DFT results

Interstitial H in Y2MgTe4 [Fd-3m] was studied in r²SCAN+rVV10, against HSE06's band edges, where its defect donor level below the conduction band edge equals 0.54 eV, its interstitial hydrogen acceptor energy E_A − E_V equals 0.76 eV and its distance of the deepest charge transition level from the closer band edge equals 0.54 eV.
BaB4O7 [Pmn21] was studied in r2SCAN meta-GGA, where its theoretical minimum direct band gap equals 7.92 eV.
Within r2SCAN meta-GGA, tetragonal Li2GeF6 [P4_2/mnm] is found to have a calculated density of 3.66 g cm⁻³, an energy relative to competing phases of -72 meV per atom and an E_coh of 4.34 eV/atom.
orthorhombic ReP2 [Pnnm] was studied in r2SCAN meta-GGA, where its E_f equals -0.35 eV/atom.
trigonal AlB [P-3m1] was studied in r2SCAN meta-GGA, where its calculated density equals 2.97 g cm⁻³, its energy relative to competing phases equals 38 meV per atom, its E_coh equals 4.90 eV/atom and its D(E_F) equals 0.18 per eV per atom.
the Σ5(210) grain boundary in copper with co-segregated boron and molybdenum was studied in VASP (PBEsol), where its E_GB equals -0.927 J/m^2, its separation work equals 3.70 J/m^2 and its expansion normal to the grain boundary equals 0.884 Å.
Within r2SCAN meta-GGA, cubic Ca2HfSe4 [Fd-3m] is found to have an atomic volume of 28.9 Å³/atom.
Within r2SCAN meta-GGA, Lu2SF4 [P4/mbm] is found to have an atomic volume of 16.9 Å³/atom.
Within r²SCAN+rVV10, rhombohedral NaYSe2 [R-3m] is found to have an atomic volume of 25.1 Å³/atom.
Measurements on ThO2 (Fm-3m) find a volume of 14.57 Å³/atom (diffraction). ThO2 [Fm-3m] was studied in HSE06 hybrid DFT, where its atomic volume equals 14.5 Å³/atom.
Within r2SCAN meta-GGA, tetragonal Be4B [P4/nmm] is found to have a total magnetic moment per atom of 0.00 μB per atom.
Within r²SCAN+rVV10, the (100) surface plane of tetragonal CaLa4N4H [I4/m] is found to have a γ_surf of 1.05 J/m^2.
Within r2SCAN meta-GGA, trigonal Ni31Ge6Si6 [P321] is found to have a total magnetic moment per atom of 0.00 μB per atom.
The (130) surface plane of orthorhombic PtB [Cmcm] was studied in r2SCAN meta-GGA, where its WF equals 4.77 eV.
Within r2SCAN meta-GGA, ZrGaSb [Cmcm] is found to have an atomic volume of 21.4 Å³/atom.
trigonal Co2Ga3 [P-3m1] was studied in r2SCAN meta-GGA (remark: the magnetic order is undecided), where its highest magnetic moment on any atom equals 0.71 μ_B, its magnetization equals 0.23 T, its absolute spin polarisation at the Fermi level equals 43 % and its lowest energy among non-FM spin configurations, referenced to FM equals 1 meV per magnetic atom.